| Compound | Space group | Case | experiment | Theory | Remark | Result |
|---|---|---|---|---|---|---|
| CaCu5-type lanthanum pentanickel | P6/mmm | - | C33 = 230 GPa (hexagonal), C44 = 59.9 GPa (hexagonal) | r2SCAN | - | second-order elastic constant C33 280 GPa; second-order elastic constant C44 66.1 GPa; second-order elastic constant C66 50.4 GPa |
| Pd2Ga | Pnma | - | volume = 14.43 Å³/atom (295 K, diffraction) | PET-OMat (a learned potential that was trained on PBE), at its own relaxed structure and not DFT's | - | volume 15 Å³ per atom |
| Na3VB6O13 | P2_12_12_1 | - | - | vdW-DF3-opt2 | - | theoretical electronic band gap 3.4 eV |
| La3CuGeSe7 | P63 | - | volume = 25.46 Å³/atom (diffraction) | r2SCAN+D3 | - | volume 25 Å³ per atom |
| scheelite-type barium molybdate(VI) | I4_1/a | - | - | revPBE+D3 | of the electrons alone, at long wavelengths | refraction index 1.87; double refraction 0.00798 |
| hexagonal Laves phase zirconium dialuminide | - | - | - | BLYP | - | volume 18 Å³ per atom |
| Cs2AgBiCl6 double perovskite | Fm-3m | - | band gap = 2.77 eV (cubic double perovskite, powder, optical absorption) | HSE06, corrected for spin-orbit coupling | - | theoretical electronic band gap 2.5 eV |
| PtHg2 | P4/mmm | - | formation enthalpy = -44.4 kJ/mol (quoted) | HSE06+D3 | - | formation energy from the elements -0.1 eV atom⁻¹ |
| monoclinic KClO3 | P21/m | - | formation enthalpy = -397.7 kJ/mol (298.15 K, National Bureau of Standards evaluation of thermochemical measurements) | PBE0 | - | formation energy from the elements -0.7 eV atom⁻¹ |
| EuRu4Sb12 | Im-3 | - | - | LAK | - | volume 25 Å³ per atom |
| Ti3GeC2 MAX phase | - | - | highest zone-centre phonon = 664 cm⁻¹ (highest Raman-active mode, A1g, Raman spectroscopy) | SCAN | without LO-TO splitting | highest-frequency Γ mode without LO–TO splitting 681 1/cm |
| tungsten(IV) chloride (WCl4) | C2/m | - | - | B3LYP | - | theoretical electronic band gap 1.8 eV |
| orthorhombic gadolinium orthoaluminate | - | - | - | HSE06 | - | electronic contribution to the dielectric constant 3.91 |
| spinel zinc gallium oxide | Fd-3m | - | - | r2SCANh | - | formation energy from the elements -2.0 eV atom⁻¹ |
| α-magnesium dihydride | P4_2/mnm | with r2SCAN cell and atomic positions | - | QSGW with the vertex | - | theoretical minimum direct band gap 7.29 eV |
| Ca2AlTaO6 | P2_1/c | - | - | PBE | of the electrons alone, at long wavelengths | refraction index 2.07; double refraction 0.0167 |
| MnWO4 | P2/c | - | - | r2SCAN | - | theoretical minimum direct band gap 1.96 eV |
| chalcopyrite ZGP | - | with r2SCAN cell and atomic positions | electronic permittivity = 10.07 (chalcopyrite) | r2SCAN with independent particles and HSE06's gap | - | electronic contribution to the dielectric constant 9.96 |
| antiferroelectric orthorhombic lead hafnium oxide | - | - | a = 5.84, b = 11.7, c = 8.19 Å (single crystal, 295 K, single-crystal X-ray diffraction, on the paper's own axes) | r2SCAN+rVV10 | - | lattice parameter a 5.837 Å; b-axis lattice constant 11.704 Å; c-axis length 8.156 Å |
| wurtzite beryllia | P6_3mc | - | zone-centre TO phonon = 678 cm⁻¹ (wurtzite, A1, Raman spectroscopy) | RPBE | the highest polar mode's | TO phonon frequency at Γ 683 1/cm |
| trirutile-type nickel tantalate | - | - | volume = 11.33 Å³/atom (diffraction) | BLYP | - | volume 12 Å³ per atom |
| cubic barium tin oxide | - | - | a = 4.112 Å (cubic perovskite) | r2SCANh | - | lattice parameter a 4.118 Å |
| palladium monoselenide (PdSe) | P4_2/mbc | - | - | revPBE+D3 | - | formation energy from the elements -0.3 eV atom⁻¹ |
| Li2SO4·H2O | P2_1 | - | - | PBE+D3 | - | theoretical electronic band gap 5.9 eV |
| ilmenite nickel titanium oxide | R-3 | - | formation enthalpy = -1202.4 kJ/mol (298 K) | r2SCAN | - | formation energy from the elements -2.5 eV atom⁻¹ |
| HfMo2 | Fd-3m | - | formation enthalpy = -0.06633 eV/atom (powder, high-temperature direct synthesis calorimetry) | revPBE | - | formation energy from the elements -0.2 eV atom⁻¹ |
| xenotime thulium orthophosphate | - | - | Young's modulus = 162 GPa (polycrystal, 98% dense), Poisson's ratio = 0.303 (polycrystal, 98% dense) | r2SCAN+D4 | - | G_iso 77.2 GPa; Young's modulus (isotropic average) 201 GPa; ν (polycrystalline) 0.301; second-order elastic constant C11 320 GPa; second-order elastic constant C12 34.9 GPa; second-order elastic constant C13 108 GPa |
| CsSmGeSe4 | P2_12_12_1 | - | - | revPBE | - | formation energy from the elements -1.1 eV atom⁻¹ |
| rock-salt NaCl | - | - | shear modulus = 15 GPa (300 K), Young's modulus = 40 GPa (polycrystal, hot forged), Poisson's ratio = 0.254 (rock salt, 300 K, Hill average of measured single-crystal constants, ultrasonic pulse), C11 = 49.36 GPa (NaCl structure, single crystal, 298 K, adiabatic, ultrasonic), C12 = 12.88 GPa (NaCl type, single crystal, 300 K, adiabatic) | PBE+D3 | - | G_iso 16.7 GPa; Young's modulus (isotropic average) 41.7 GPa; ν (polycrystalline) 0.250; second-order elastic constant C11 61.6 GPa; second-order elastic constant C12 11.0 GPa; second-order elastic constant C13 11.0 GPa |
| C15 LuFe2 | Fd-3m | - | ordered moment = 1.7 μB (C15 cubic Laves, for Fe, neutron diffraction) | revPBE | - | m_spin(Lu) 0.29 Bohr magnetons; m_spin(Fe) 1.97 Bohr magnetons |
| A15 Nb3Pb | - | - | formation enthalpy = -41.6 kJ/mol (high-temperature direct synthesis calorimetry) | BEEF-vdW | - | formation energy from the elements 0.2 eV atom⁻¹ |
| 1T-vanadium(IV) selenide | - | - | - | vdW-DF2 | - | G_iso 14.2 GPa; Young's modulus (isotropic average) 37.0 GPa; ν (polycrystalline) 0.303; second-order elastic constant C11 83.5 GPa; second-order elastic constant C12 37.1 GPa; second-order elastic constant C13 13.2 GPa |